DFT results

Q: What does PBEsol give for cubic FeGaMnPt in #216 (same cell size and shape as MnFeNiGa)?
A: The net moment is 1.01 μB/atom.

Task: estimate the r2SCAN result for rhombohedral H₆Na₃V in #148 (same cell size and shape as Na₃CrH₆).
Answer: net moment 0.20 μB/atom

Q: What does PBEsol+U+SOC give for monoclinic Al₂NiS₄ in #12?
A: The net moment is 0.00 μB/atom.

Q: What does PBEsol give for tetragonal Au₈MnSc₂Ti in #139?
A: The net moment is 0.35 μB/atom.

Task: estimate the PBEsol result for RbVCl3 in P63/mmc (on the lattice of CsVCl3).
Answer: net moment 0.48 μB/atom

Task: estimate the PBEsol result for cubic CoMnNiZn in #216.
Answer: net moment 1.03 μB/atom

As measured, unstrained FeNi3 (Pm-3m) has a saturation moment per atom of 1.183 μB (magnetic induction).
Task: estimate the r2SCAN result for awaruite (FeNi₃) (-1% strain applied along the [110] axis).
Answer: net moment 1.32 μB/atom

Measurements on CoPt (P4/mmm) find a net moment of 1.2 μB/atom.
Q: What does HSE12s give for L10 CoPt?
A: The net moment is 1.29 μB/atom.

Task: estimate the r2SCAN-L result for rhombohedral F₆MnRh in #148 (same cell size and shape as CoRhF₆).
Answer: net moment 0.50 μB/atom

Q: What does r2SCAN give for tetragonal BaCoP₂Rh in #119 (same cell size and shape as BaRhCoAs₂)?
A: The net moment is 0.20 μB/atom.

Q: What does HSE06 give for tetragonal FeNbRu₂ in #139?
A: The net moment is 1.22 μB/atom.

Task: estimate the AM05 result for rhombohedral Ag₃Co₂ in #166.
Answer: net moment 0.70 μB/atom